## spinel CuRh2S4
revPBE+D3 results
a-axis length: 9.696 Å
lab value: a = 9.72 Å (spinel)

## ilmenite-type nickel(II) titanate
HSE06 hybrid DFT results
a-axis length: 5.022 Å
unit-cell parameter c: 13.788 Å
lab value: a = 5.032, c = 13.792 Å (diffraction)

## iridium(III) sulfide (Ir2S3) (Pbcn)
SCAN results
a-axis length: 8.467 Å
b: 6.001 Å
unit-cell parameter c: 6.141 Å

## C15 ZrMo2 (Fd-3m)
r2SCAN0 results
a-axis length: 7.560 Å
lab value: a = 7.59 Å (MgCu2 type, as-cast alloy)

## GaMo4S8 (gallium molybdenum sulfide) (F-43m)
DFT-LDA results
a-axis length: 9.592 Å
lab value: a = 9.74 Å (diffraction)

## Cs2AgBiCl6 double perovskite (Fm-3m)
r2SCAN meta-GGA results
a-axis length: 10.813 Å
lab value: a = 10.751 Å (single crystal, 293 K, single-crystal X-ray diffraction)

## Sr3Cu2Sc2O5S2 (I4/mmm)
revTPSS results
a-axis length: 4.071 Å
unit-cell parameter c: 25.768 Å
lab value: a = 4.076, c = 25.985 Å (diffraction)

## Ag2GeS3 (Cmc21)
HSE06+D3 results
a-axis length: 11.653 Å
b: 6.981 Å
unit-cell parameter c: 6.356 Å
lab value: a = 11.791, b = 7.079, c = 6.344 Å (diffraction, on the paper's own axes)

## EuBiW2O9 (europium bismuth tungsten oxide) (Pnma)
PBE0 results
a-axis length: 32.431 Å
b: 5.664 Å
unit-cell parameter c: 3.992 Å
lab value: a = 32.295, b = 5.652, c = 3.985 Å (293 K, diffraction, on the paper's own axes)

## tolbachite (copper(II) chloride) (C2/m)
BLYP results
remark: it relaxed far from the starting structure
a-axis length: 16.672 Å
b: 3.352 Å
unit-cell parameter c: 13.271 Å
lattice parameter β: 129.93 deg
lab value: a = 6.897, b = 3.296, c = 6.816 Å (monoclinic layered, 293 K, x-ray powder diffraction, on the paper's own axes)

## spinel cadmium chromium selenide (Fd-3m)
vdW-DF3-opt2 results
a-axis length: 10.766 Å
lab value: a = 10.755 Å (spinel)

## magnesite (magnesium carbonate) (R-3c)
BLYP results
a-axis length: 4.710 Å
unit-cell parameter c: 15.368 Å
lab value: a = 4.6, c = 14.91 Å (G0_1 type)

## B20 iron monosilicide
optB86b-vdW results
a-axis length: 4.433 Å
lab value: a = 4.48 Å (fersilicite)

## B20 iron germanide (P213)
rVV10 results
a-axis length: 4.698 Å
lab value: a = 4.7 Å (cubic B20)

## rock-salt tantalum carbide (Fm-3m)
BLYP results
a-axis length: 4.524 Å
lab value: a = 4.456 Å

## Cs2HgSe2 (cesium mercury selenide) (Pbam)
revPBE results
a-axis length: 8.846 Å
b: 10.830 Å
unit-cell parameter c: 5.033 Å
lab value: a = 8.185, b = 10.33, c = 4.711 Å (single crystal, 100 K, single-crystal X-ray diffraction, on the paper's own axes)

## intermetallic LaAu (Pnma)
BLYP results
a-axis length: 7.806 Å
b: 4.980 Å
unit-cell parameter c: 6.119 Å
lab value: a = 7.605 Å (single crystal, 295 K, single-crystal X-ray diffraction, on the paper's own axes)

## EuCdGeSe4 (Ama2)
vdW-DF3-opt2 results
a-axis length: 10.624 Å
b: 10.458 Å
unit-cell parameter c: 6.702 Å
lab value: a = 10.752, b = 10.627, c = 6.674 Å (293 K, X-ray diffraction, on the paper's own axes)

## Fe2VSn (Fm-3m)
RPBE results
a-axis length: 6.078 Å
lab value: a = 5.959 Å (diffraction)

## chalcopyrite AgFeSe2
vdW-DF-cx results
a-axis length: 5.851 Å
unit-cell parameter c: 10.761 Å

## calomel (mercury(I) chloride)
BEEF-vdW results
a-axis length: 4.879 Å
unit-cell parameter c: 11.194 Å
lab value: a = 4.478, c = 10.91 Å (calomel, tetragonal)

## FeB-type thorium monosilicide
BLYP results
a-axis length: 7.982 Å
b: 4.343 Å
unit-cell parameter c: 5.990 Å
lab value: a = 7.88, b = 4.15, c = 5.89 Å (diffraction, on the paper's own axes)

## t-sodium thioantimonate
rev-vdW-DF2 results
a-axis length: 7.119 Å
unit-cell parameter c: 7.274 Å
lab value: a = 7.163, c = 7.295 Å (tetragonal, synchrotron powder XRD)

## Cs5P5Se12 (P-4)
rVV10 results
a-axis length: 13.905 Å
unit-cell parameter c: 7.567 Å
lab value: a = 13.968, c = 7.546 Å (292 K, diffraction)

## Ba2YInSe5 (barium yttrium indium selenide) (Cmc21)
HSE06+D3 results
a-axis length: 4.216 Å
b: 18.430 Å
unit-cell parameter c: 13.142 Å
lab value: a = 4.252, b = 18.74, c = 13.271 Å (153 K, diffraction, on the paper's own axes)

## ErPt2 (Fd-3m)
r2SCAN meta-GGA results
a-axis length: 7.600 Å
lab value: a = 7.575 Å (diffraction)

## Li2EuGeS4 (I-42m)
r2SCAN0 results
a-axis length: 6.533 Å
unit-cell parameter c: 7.741 Å
lab value: a = 6.545, c = 7.696 Å (tetragonal, 173 K)

## VCl3 (R-3)
vdW-DF-cx results
a-axis length: 5.917 Å
unit-cell parameter c: 17.471 Å
lab value: a = 6.012 Å (BiI3 type)

## barium iridate (BaIrO3) (Pm-3m)
HSEsol results
a-axis length: 3.973 Å
lab value: a = 4.101 Å (diffraction)

## chiolite (Na5Al3F14)
HSE06 hybrid DFT results
a-axis length: 7.042 Å
unit-cell parameter c: 10.448 Å
lab value: a = 7, c = 10.39 Å (chiolite, powder, 298 K, X-ray diffraction)

## KBaB5O9 (P21/c)
vdW-DF2 results
a-axis length: 6.801 Å
b: 14.737 Å
unit-cell parameter c: 8.554 Å
lattice parameter β: 104.84 deg

## BaEr2CuO5 (Pnma)
BLYP results
a-axis length: 12.278 Å
b: 5.725 Å
unit-cell parameter c: 7.312 Å
lab value: a = 12.12, b = 5.613, c = 7.093 Å (diffraction, on the paper's own axes)